DFT results

When TiNb2Mn (Immm) is calculated with GGA-PBEsol, the transverse speed of sound in a polycrystal is 2.810 km/s and the elastic Debye temperature is 378.9 K.
We ran MGGAC on TiOsIrAl (#216) and found that its calculated band gap is 0.47 eV.
We ran AM05 on K<sub>2</sub>ZnGeCl<sub>6</sub> (#146) and found that its calculated band gap is 3.81 eV.
When ordered Lu<sub>2</sub>S<sub>2</sub>Te<sub>0.5</sub>Se<sub>0.5</sub> (#12) is calculated with HISS+SOC, the mean electron mass is 0.36 electron masses.
When Cr<sub>2</sub>CuRuNi<sub>2</sub>Ga<sub>2</sub> (#21) is calculated with PET-OMat-S (machine-learned potential) (remark: not the ground state; without LO-TO splitting), the top optical phonon is 272 cm⁻¹.
When Au<sub>3</sub>CuAg<sub>2</sub> (#12) is calculated with PET-MAD-S 1.6 (machine-learned potential), the transverse speed of sound in a polycrystal is 1.427 km/s and the elastic Debye temperature is 188.0 K.
When Sr<sub>5</sub>Mg (#123) (same cell size and shape as Ca<sub>5</sub>Mg) is calculated with r2SCAN meta-GGA, the resistivity at 300 K is 59.9 μΩ cm.
When ordered CdIn<sub>0.5</sub>Al<sub>1.5</sub>O<sub>4</sub> (#166) is calculated with PET-OMat-S (machine-learned potential), the volume is 11.7 Å³ per atom.
We ran MACE-MPA-0 (machine-learned potential) on ordered In<sub>0.2</sub>Al<sub>0.8</sub>Sb<sub>0.2</sub>As<sub>0.8</sub> (#44) and found that its energy of formation is -0.35 eV per atom.
We ran r2SCAN meta-GGA on RbNa2TaSe4 (I-42m) (at 2 GPa) and found that its change in volume is -8.391 %.
We ran r2SCAN meta-GGA on LiSc<sub>2</sub>NbO<sub>6</sub> (#146) (remark: without LO-TO splitting) and found that its top optical phonon is 733 cm⁻¹.
When Nb<sub>2</sub>CSi (#25) is calculated with LAK (remark: doubtful: it includes the strain energy of another functional's geometry), the energy of formation is -0.16 eV per atom.
We ran rVV10 on 1T-vanadium(IV) sulfide (+3.38% [11-20]/[0001] shear strain) and found that its net moment is 0.19 μB per atom.
We ran GGA-PBEsol on Mg<sub>4</sub>IrRhGe<sub>2</sub> (#187) and found that its resistivity at 300 K is 12.2 μΩ cm.
We ran r2SCAN meta-GGA on YCoIn2 (Cmcm) and found that its density of states within about 0.4 eV of the Fermi level is 0.788 states/eV per atom and its highest zone-centre vibration of the computed cell is 202.7 cm⁻¹.
We ran r2SCAN meta-GGA on CoPt<sub>3</sub>Al<sub>4</sub> (#146) and found that its energy of formation is -0.89 eV per atom.
When HfSnO<sub>4</sub> (#65) (at 3 GPa) is calculated with GGA-PBEsol, the volume is 12.1 Å³ per atom.
We ran r2SCAN+rVV10 on Ge3S2Se3Te (P3m1) (on the lattice of Hf3S2Se3Te) and found that its density of states within about 0.2 eV of the Fermi level is 0.227 states/eV per atom.
When TiRh<sub>4</sub> (#139) (same cell size and shape as CrRh<sub>4</sub>) is calculated with HSE06 hybrid DFT, the density of states within about 0.2 eV of the Fermi level is 0.721 states/eV per atom.
When Co4Zn (I4/m) is calculated with GGA-PBEsol, the transverse speed of sound in a polycrystal is 3.061 km/s and the elastic Debye temperature is 461.3 K.
We ran optB88-vdW on Cu2OSe (I-42d) and found that its density of states within about 0.2 eV of the Fermi level is 0.896 states/eV per atom.
We ran GGA-PBEsol on Ta3W (P4/mmm) and found that its elastic Debye temperature is 266.3 K.
When Pb<sub>3</sub>SnO<sub>6</sub> (#148) is calculated with AM05, the calculated band gap is 0.62 eV.
When Ca2AuPd (Fm-3m) is calculated with GGA-PBEsol (remark: doubtful), the mean Fermi velocity is 6.876 10⁵ m/s.
When LuMgNO (#123) is calculated with r2SCAN+rVV10, the energy of formation is -2.45 eV per atom.
When Ba<sub>2</sub>TiTaO<sub>6</sub> (#225) is calculated with PET-OMAD-S (machine-learned potential), the longitudinal speed of sound in a polycrystal is 6.367 km/s, the transverse speed of sound in a polycrystal is 3.707 km/s and the elastic Debye temperature is 519.4 K.
When Bi<sub>2</sub>OS<sub>2</sub> (#129) is calculated with HSE06+D3(BJ), the calculated smallest direct gap is 1.384 eV. Measurements on it find an optical gap of 0.99 eV (from a Tauc plot that assumes a direct transition, at an unstated temperature, by diffuse reflectance, on a powder).
We ran GGA-PBEsol on ordered Al<sub>0.75</sub>Ga<sub>0.25</sub>Te (#221) (remark: doubtful) and found that its energy of mixing from GaTe and AlTe in the Fm-3m structure is -5.939 meV/atom.
We ran GGA-PBEsol on FrK<sub>3</sub>F<sub>4</sub> (#65) and found that its shear modulus (Hill average) is 14.70 GPa, its Young's modulus (Hill average) is 37.79 GPa, its Poisson's ratio (Hill average) is 0.286, its longitudinal speed of sound in a polycrystal is 3.471 km/s and its transverse speed of sound in a polycrystal is 1.901 km/s.
When Ba<sub>2</sub>CdCaSe<sub>4</sub> (#10) (same cell size and shape as Ba<sub>2</sub>SrCaSe<sub>4</sub>) is calculated with AM05, the calculated smallest direct gap is 1.206 eV.
We ran r2SCAN+SOC on In<sub>5</sub>AlN<sub>3</sub>P<sub>3</sub> (#156) and found that its density of states within about 0.4 eV of the Fermi level is 0.053 states/eV per atom.
We ran MACE-MPA-0 (machine-learned potential) on D03 Fe<sub>3</sub>Ge (+3% biaxial strain parallel to (110)) and found that its lowest optical phonon at the zone centre (negative if imaginary) is 170.8 cm⁻¹.